First-principles data

Q: What does r2SCAN give for BPd$_2$ (Pnnm)?
A: The volume is 12.7 Å3/atom.
When BPd2 (Pnnm) is measured, the volume is 12.47 Å³/atom (diffraction).

Task: estimate the DD-r2SCANH with spin-orbit coupling result for Lu3O3(BO3) (C2/m).
Answer: DD-r2SCANH minimum direct gap minus fundamental gap 0.09 eV